{"compound": "Sn2HfGe3Si2O16", "space_group": "Pmm2", "method": "MACE-MPA-0 (machine-learned potential)", "B0 [GPa]": 210}
{"compound": "CdBiS2I", "space_group": "C2/m", "method": "MACE-MPA-0 (machine-learned potential)", "B0 [GPa]": 26}
{"compound": "ordered Hg0.8Zn0.2Se", "space_group": "R3m", "method": "PET-OMat-S (machine-learned potential)", "B0 [GPa]": 43}
{"compound": "TaNb4VN6", "space_group": "P-6", "method": "MACE-MPA-0 (machine-learned potential)", "B0 [GPa]": 266}
{"compound": "ordered HgSe0.75S0.25", "space_group": "P-43m", "method": "PET-MAD-S 1.6 (machine-learned potential)", "B0 [GPa]": 48}
{"compound": "ordered K0.5Na0.5Li3PbO4", "space_group": "P1", "method": "MACE-MPA-0 (machine-learned potential)", "B0 [GPa]": 60}
{"compound": "FeCoPtNi", "space_group": "Pmmm", "method": "EAM (force field)", "B0 [GPa]": 185}
{"compound": "ordered CdSe0.2Te0.8", "space_group": "R3m", "method": "bond-order (force field)", "B0 [GPa]": 39}
{"compound": "MgCd2Pr", "space_group": "Fm-3m", "method": "GGA-PBE", "B0 [GPa]": 48}
{"compound": "BaSrCuO3", "space_group": "Imm2", "method": "SevenNet-0 (machine-learned potential)", "B0 [GPa]": 87}
{"compound": "Y3HoN4", "space_group": "Pm-3m", "method": "PET-OMat-S (machine-learned potential)", "B0 [GPa]": 156}
{"compound": "PtIr3Ge2Si2", "space_group": "Pm", "method": "MACE-MPA-0 (machine-learned potential)", "B0 [GPa]": 196}
{"compound": "Hg2ZnTe3", "space_group": "Imm2", "method": "PBEsol+D3", "B0 [GPa]": 58}
{"compound": "MoW2O9", "space_group": "Cmmm", "method": "GGA-PBEsol", "B0 [GPa]": 181}
{"compound": "ordered Si0.5Sn0.25Ge0.25", "space_group": "P-4m2", "method": "GGA-PBE", "B0 [GPa]": 62}
{"compound": "KYF4", "space_group": "R-3m", "method": "GGA-PBEsol", "B0 [GPa]": 53}
{"compound": "ordered GaP0.25As0.5Sb0.25", "space_group": "Pmm2", "method": "GFN1-xTB (tight binding)", "B0 [GPa]": 59}
{"compound": "Si4GeC3", "space_group": "P-43m", "method": "GGA-PBEsol", "B0 [GPa]": 158}
{"compound": "ordered In0.6Al0.4P", "space_group": "Imm2", "method": "GFN1-xTB (tight binding)", "B0 [GPa]": 69}
{"compound": "Nb3Co8", "space_group": "C2/m", "method": "SevenNet-0 (machine-learned potential)", "B0 [GPa]": 199}
{"compound": "PdPtSTe", "space_group": "Pmm2", "method": "GGA-PBEsol", "B0 [GPa]": 98}
{"compound": "Zr4CN3", "space_group": "Pm-3m", "method": "GGA-PBEsol", "B0 [GPa]": 263}
{"compound": "diamond-cubic Ge", "space_group": "Fd-3m", "observed": "bulk modulus = 75.8 GPa (diamond cubic)", "method": "GFN1-xTB (tight binding)", "B0 [GPa]": 70}
{"compound": "AlInGa4N6", "space_group": "Cm", "method": "GFN1-xTB (tight binding)", "B0 [GPa]": 95}
{"compound": "Pt5Au3Ag2", "space_group": "P1", "method": "EAM (force field)", "B0 [GPa]": 206}
{"compound": "ordered Al0.25Ga0.75As0.75Sb0.25", "space_group": "Pmm2", "method": "PET-MAD-S 1.6 (machine-learned potential)", "B0 [GPa]": 61}
{"compound": "Ba2FeTaO6", "space_group": "P4/mmm", "method": "GGA-PBE", "B0 [GPa]": 135}
{"compound": "YTh3", "space_group": "Pm-3m", "method": "r²SCAN", "B0 [GPa]": 51}
{"compound": "CdHg2Zn3Se6", "space_group": "Cm", "method": "MACE-MPA-0 (machine-learned potential)", "B0 [GPa]": 46}
{"compound": "MnFe2Ni9", "space_group": "P-3m1", "method": "MEAM (force field)", "B0 [GPa]": 182}
{"compound": "Pt6Li6Zn2SnGe", "space_group": "Fmm2", "method": "PET-OMat-S (machine-learned potential)", "B0 [GPa]": 104}
{"compound": "Mg3ZnCd2Te6", "space_group": "P31m", "method": "PET-OMat-S (machine-learned potential)", "B0 [GPa]": 35}